Simulation summary

In the lab, WSSe (alloy, P63/mmc) shows an optical gap of 1.77 eV (1 layer, micro-photoluminescence peak). We ran LAK on WSSe [R3m] and found that its calculated smallest direct gap is 2.018 eV.
As measured, TiO2 (I41/amd) has a smallest direct gap of 3.98 eV (anatase, experiment quoted from earlier work). We ran HSEsol on anatase TiO₂ [I4₁/amd] and found that its calculated smallest direct gap is 3.880 eV.
We ran DFT-r2SCAN on an InGa₂P₂As(010) slab [Cm] (4.0 Å film) and found that its calculated smallest direct gap is 2.198 eV.
We ran DFT-PBE on YScAlN₃ [C2/m] and found that its calculated smallest direct gap is 1.291 eV.
Experimentally, InP (P63mc) has a band gap of 1.42 eV (nanostructure, 300 K, photoluminescence). We ran revPBE on a WZ InP(10-10) slab (14.6 Å film) and found that its calculated smallest direct gap is 0.926 eV.
We ran HSE06@PBE on the (10-10) surface of KAlMo2O8 [P-3m1] (4.9 Å film) and found that its calculated smallest direct gap is 2.119 eV.
When bulk PbS (rocksalt, Fm-3m) is measured, the smallest direct gap is 0.41 eV (300 K). We ran HSE06@PBE on the (001) surface of galena (PbS) [Fm-3m] (5.9 Å film) and found that its calculated smallest direct gap is 2.105 eV.
When an ordered Cd₀.₅Zn₀.₅O(11-20) slab [P3m1] (13.5 Å film) is calculated with PBEsol0, the calculated smallest direct gap is 2.558 eV.